First-principles data

D03 Cu3Sn by PET-OMAD-S (machine-learned potential) => volume 13.9 Å3/atom [observed: Cu3Sn (Cmcm): volume = 14.29 Å³/atom (293 K, diffraction)]
zinc-blende indium(III) phosphide (F-43m), -1% uniaxial strain along [111] by DFT (LDA) => volume 24.9 Å3/atom [observed: unstrained InP (F-43m): volume = 25.27 Å³/atom (diffraction)]
hexagonal Lu (lutetium) (P63/mmc) by WC => volume 27.5 Å3/atom [observed: volume = 29.50 Å³/atom (diffraction)]
antifluorite rubidium sulphide by DFT-PBEsol => volume 37.7 Å3/atom [observed: volume = 37.31 Å³/atom (diffraction)]